Computed values

compound  space group  system  observed  method  remark  E_form [eV atom⁻¹]
rhombohedral Ag7In6  R-3m  -  -  HSE06  doubtful: it includes the strain energy of another functional's geometry  -0.03
tetragonal Ga8As5N3  I4/mmm  -  -  r2SCAN  -  0.33
orthorhombic mercuric selenide (HgSe)  Pmn21  -  HgSe (sphalerite, F-43m): formation enthalpy -58.6 kJ/mol  PBEsol  -  -0.15
LuCoH3  Cmcm  -  -  r²SCAN+rVV10  -  -0.53
CsAgS3  C2/c  -  -  r2SCAN  -  -0.57
ZrSn3Te7S  Pm  -  -  HSE06+D3(BJ)  doubtful: it includes the strain energy of another functional's geometry  -0.36
monoclinic HfTa2Se6  C2/m  2D sheet, 1 ML  -  r²SCAN+D3(BJ)  -  -1.00
SrYAgSe3  P21/m  -  -  r2SCAN  -  -1.77
rhombohedral Sr4SnO6  R-3c  -  -  PBEsol  -  -2.61
monoclinic Sc3HfTi4N8  C2/m  -  -  PBEsol  -  -1.97
MnPdTe2  R3m  sheet, 1 layer  -  r²SCAN+rVV10  -  -0.28
monoclinic CaLa3Pt2Si2  Pm  -  -  r2SCAN  -  -0.97
beta-tin(IV) nitride  -  -  -  PBEsol+D3  doubtful: it includes the strain energy of another functional's geometry  0.16
orthorhombic Ga3NAsSb  Imm2  -  -  MACE-MPA-0 (machine-learned potential)  doubtful: it relaxed to a cell whose proportions differ from the given one's by over 8%  -0.07
Ta3Nb4CN6  I4mm  -  -  MACE-MPA-0 (machine-learned potential)  -  -0.92
CuAu-ordered copper indium sulfide  P-4m2  -  CuInS2 (I-42d): formation enthalpy -222 kJ/mol, or -0.574 eV per atom (give or take 0.034, from 902 to 1,110 K, by Knudsen-cell mass spectrometry)  PBEsol  -  -0.52
tetragonal WFePt2  P4/mmm  -  -  MACE-MPA-0 (machine-learned potential)  -  -0.23
cubic CoNiZnGe  F-43m  -  -  r2SCAN  -  -0.13
monoclinic TiPd2Au4  C2/m  -  -  r2SCAN  -  -0.35
orthorhombic Zr2Mn3Ge4  Fmmm  -  -  PBEsol  -  -0.50
rhombohedral InSbO3  R-3  -  -  r2SCAN  doubtful: it includes the strain energy of another functional's geometry  -1.63
triclinic Nb2AgF12  P-1  -  -  rVV10  -  -2.81
orthorhombic LaIr2SiGe  I212121  -  -  r2SCAN  -  -1.00
hexagonal Zr6IrBiSb  P-6  -  -  LDA  doubtful: it includes the strain energy of another functional's geometry  -0.63